Calculated properties

ordered GaI0.5Br0.5 in C2/m, No. 12 was studied in HSEsol, where its theoretical smallest direct gap equals 1.076 eV.
Within DFT-PBEsol, Y3Sc2Ga2N7 in I4/mmm (on the lattice of Y3Sc2In2N7) is found to have a theoretical smallest direct gap of 0.177 eV.
Bi2PbS4 in R-3m, No. 166 (-3% biaxial strain in (0001), no Poisson relaxation) was studied in evGW@r2SCAN, where its theoretical smallest direct gap equals 1.126 eV.
Within DFT-HSE06, BaPbTi2O6 in Amm2 is found to have a theoretical smallest direct gap of 3.776 eV.
GeC in P3m1 was studied in GLLB-SC, where its theoretical smallest direct gap equals 4.103 eV.
Within SCAN+rVV10, AgBaNaGeS4 in I-4, No. 82 is found to have a theoretical smallest direct gap of 1.905 eV.
Within LAK, C5H13Cl3N2Cd in P21, No. 4 is found to have a theoretical smallest direct gap of 5.041 eV.
La2ScGaO6 in C2/m (on the lattice of La2ScAlO6) was studied in r2SCAN+rVV10, where its theoretical smallest direct gap equals 4.743 eV.
Within r2SCANh, C34H28N4 in C2/m, No. 12 (at a pressure of 3 GPa) is found to have a theoretical smallest direct gap of 1.561 eV.
Within HSE06+D3, C7H7NO3S in P-1 is found to have a theoretical smallest direct gap of 3.064 eV.
Within vdW-DF3-opt1, C10H12N2O8S2 in P-1, No. 2 (-1% (001) biaxial strain) is found to have a theoretical smallest direct gap of 3.275 eV.
Sr2ZnPBi in Cmc21, No. 36 was studied in DFT-r2SCAN (remark: doubtful: the gap is so narrow that the bands may be crossed or inverted), where its theoretical smallest direct gap equals 0.031 eV.
hafnium trisulfide in P21/m, No. 11 (uniaxial strain ∥ [010]: -0.5%) was studied in r2SCAN+D3(BJ), where its theoretical smallest direct gap equals 1.491 eV. Experiment gives HfS3 (monoclinic ZrSe3-type, P21/m) a smallest direct gap of 2.3 eV (nanostructure, UV-vis-NIR absorption).
Within DFT-HSE06, CsLuTe2 in P63/mmc is found to have a theoretical smallest direct gap of 2.762 eV, a shear modulus (Hill average) of 17.34 GPa, a Young's modulus (Hill average) of 43.34 GPa, an elastic constant C11 of 50.25 GPa, an elastic constant C12 of 17.56 GPa and an elastic constant C13 of 17.05 GPa.
WScN3 in R3c, No. 161 (keeping the YWN3 lattice) was studied in DFT-HSE06, where its theoretical smallest direct gap equals 2.488 eV.
Within evGW@r2SCAN, AlNaSe2 in I-42d, No. 122 is found to have a theoretical smallest direct gap of 4.794 eV.
Within QSGW, ZrHfSi4C6 in Cm, No. 8 (+2% (001) biaxial strain) is found to have a theoretical smallest direct gap of 1.293 eV.
Within HSE06+D3, antimony sulfobromide in P3m1, No. 156 is found to have a theoretical smallest direct gap of 2.016 eV and a median energy of the optical transitions of 4.897 eV. Experimentally, SbSBr (Pnma) has a band gap of 2.2 eV (single crystal, photoconductivity spectrum).
Within r2SCAN+rVV10, K3SbO4 in P-43n (on the lattice of Ag3SbO4) is found to have a theoretical smallest direct gap of 3.872 eV.
Within DFT-HSE06, TaGaSrO5 in C2/c, No. 15 (uniaxial strain ∥ [010]: -1.5%) is found to have a theoretical smallest direct gap of 5.330 eV, an energy relative to the unstrained cell of 2.137 meV/atom and a uniaxial stress, positive in tension of -3.185 GPa.
K3Tl2Br5 in I4/mmm was studied in HSEsol, where its theoretical smallest direct gap equals 3.315 eV.
CsSrCO3F in P-6m2 (-3% biaxial strain in the (11-20) plane, other dimensions held) was studied in DD-PBE0, where its theoretical smallest direct gap equals 8.267 eV.
Within DFT-HSE06, a sheet of Ge2SeTe (+1.5% uniaxial strain along a shortest lattice vector) is found to have a theoretical smallest direct gap of 1.059 eV and a hole mass (harmonic mean over directions) of 0.117 m_e.
magnesium metagermanate in P21/m, No. 11 (uniaxial [010] strain of +3%, laterally clamped) was studied in vdW-DF-cx, where its theoretical smallest direct gap equals 3.163 eV. Experimentally, unstrained MgGeO3 (Pbca) has an optical gap of 5.68 eV (polycrystal, 295 K, diffuse reflectance).